Simulation summary

GGA-PBEsol gives Al3GaBP5 (Cm) ([001] axis strained uniaxially by +1%) a CBM effective mass of 0.33 m0.
In experiments on unstrained C24H20Si (P-421c), the volume is 10.29 Å³/atom (293 K, diffraction). HSE06+D3 gives C24H20Si (P-42_1c) (biaxially strained by +1% in the (110) plane) an atomic volume of 9.9 Å³/atom.
r²SCAN predicts that B1 cadmium telluride (biaxially strained by -0.75% in the (111) plane) has a DOS within ~0.2 eV of EF of 0.412 states/eV per atom, a Fermi velocity averaged over the Fermi surface of 5.100 10⁵ m/s, a total energy per atom referenced to zero strain of 0.880 meV/atom and a ⟨σ∥⟩ (tension positive) of -0.571 GPa.
PBEsol+D3(BJ) predicts that NaAlSiS4 (I-4) (same cell size and shape as AgAlSiS4) has a calculated smallest direct gap of 3.796 eV.
HSE predicts that Sn3Pb3Se5Te (P3m1) has a calculated smallest direct gap of 0.326 eV.
HSE gives Nb4AlC2 (R-3m) an atomic volume of 14.3 Å³/atom.
HSE predicts that SrTe3 (P-42_1m) has an atomic volume of 33.2 Å³/atom.
r²SCAN gives VMoCu14 (Imm2) (same cell size and shape as VMoNi14) a calculated band gap of 0.00 eV.
PET-OMat-S (machine-learned potential) predicts that MgZr3C2 (P6_3/mmc) has a Hill-averaged shear modulus GH of 57.35 GPa, a Young's modulus (Voigt–Reuss–Hill average) of 145.2 GPa, an elastic constant C11 of 241.5 GPa, an elastic constant C12 of 67.89 GPa, an elastic constant C13 of 40.47 GPa and an elastic constant C33 of 169.8 GPa.
r²SCAN+D3(BJ) predicts that C2N2O6S2 (C2/c) (pressure: 6 GPa) has a CBM effective mass of 2.73 m0.
GGA-PBEsol predicts that Ag3Mn3VS8 (R-3m) (biaxially strained by +1.5% in the (0001) plane) has a net spin moment of 0.81 μ_B/atom.
HSE gives BeMg2SeTe2 (Imm2) (biaxially strained by -1.2% in the (010) plane) a calculated smallest direct gap of 2.395 eV, a median energy of optical transitions of 6.299 eV, a total energy per atom referenced to zero strain of 1.964 meV/atom and a ⟨σ∥⟩ (tension positive) of -0.987 GPa.
DFT-LDA predicts that C8H8I4 (P2_1/c) (ε = +3% along [010], all other strain components zero) has a calculated band gap of 2.39 eV.
PBEsol+DMFT predicts that WMo2Se2Te4 (P-6m2) has a calculated band gap of 0.44 eV.
OFR2 gives CdScPdNi (P-43m) (remark: doubtful: it includes the strain energy of another functional's geometry) an energy relative to the ordered F-43m structure of 18.81 meV/atom.
HSE12s predicts that red lead (Pbam) (biaxially strained by +0.5% in the (001) plane) has a CBM effective mass of 0.47 m0.
HSE gives Pb6S2SeTe3 (Pmmm) (biaxially strained by -1.5% in the (001) plane) a longest Pb–X distance (X = first-shell neighbor) of 3.212 angstrom and a perpendicular strain ε⊥ along the (001) normal of 1.020 %.
DFT-LDA gives AuSe2Br6 (P-1) (pressure: 4 GPa) a calculated band gap of 0.00 eV.
HSE gives Zn4O3S (I-42m) (ε = +1.6% along [110], all other strain components zero) a mean nearest-neighbour distance of 2.045 angstrom, a minimum distance from O to its nearest neighbors of 2.004 angstrom and a longest O–X distance (X = first-shell neighbor) of 2.035 angstrom.
vdW-DF3-opt1 gives BaPbTa2O6 (P4/mmm) an atomic volume of 13.4 Å³/atom.
PBEsol+D3 gives Cs3SO4F (P-43m) a formation enthalpy of -2.19 eV/atom.
r²SCAN+rVV10 predicts that ZrPt4S7Se3 (P3m1) (biaxially strained by +1.6% in the (0001) plane) has a lattice parameter a of 3.678 angstrom, a cell length c of 25.91 angstrom, a D_calc of 7.292 g/cm3, a mean nearest-neighbour distance of 2.468 angstrom, a minimum distance from S to its nearest neighbors of 2.417 angstrom and a longest S–X distance (X = first-shell neighbor) of 2.561 angstrom.
HSE gives CsNa2Bi (Fm-3m) a calculated band gap of 0.55 eV.
GGA-PBEsol predicts that Cu4Cd3GeBi4 (P-43m) has a formation enthalpy of 0.10 eV/atom.
r²SCAN predicts that MgZn3Hg2Te6 (C2) has an atomic volume of 31.6 Å³/atom.
DFT-LDA predicts that SrMoPO2 (P4/mmm) (at 4 GPa) has an atomic volume of 14.7 Å³/atom.
HSE gives ordered Ta0.5Nb0.5Pd2 (Cmmm) (biaxially strained by -1% in the (001) plane) a DOS within ~0.2 eV of EF of 0.345 states/eV per atom, a total energy per atom referenced to zero strain of 4.711 meV/atom and a ⟨σ∥⟩ (tension positive) of -4.800 GPa.
Experiment gives unstrained UAsTe (I4/mmm) a saturation moment per atom of 0.43 μB (magnetization). GGA-PBEsol gives UAsTe (P4/nmm) (+3% biaxial strain in the (001) plane) a net spin moment of 0.71 μ_B/atom.
GGA-PBEsol gives Mg3WPt12 (P4/mmm) a formation enthalpy of -0.52 eV/atom.
mTASK predicts that CaSc2FeSe6 (R-3) has a calculated band gap of 0.00 eV.
PET-OMat-S (machine-learned potential) gives Fe2Pd3Ni3 (Pm) (biaxially strained by +1.5% in the (001) plane) an atomic volume of 13.1 Å³/atom.
Hartree-Fock gives Sc3SbSe2Te4 (Pm) a strong-absorption onset (α = 10 μm⁻¹) of 6.467 eV, a R at 589 nm of 16.89 %, an index of refraction at 589 nm of 2.396, an index of refraction at 193 nm of 3.414 and an Im(ñ) at 193 nm of 0.078.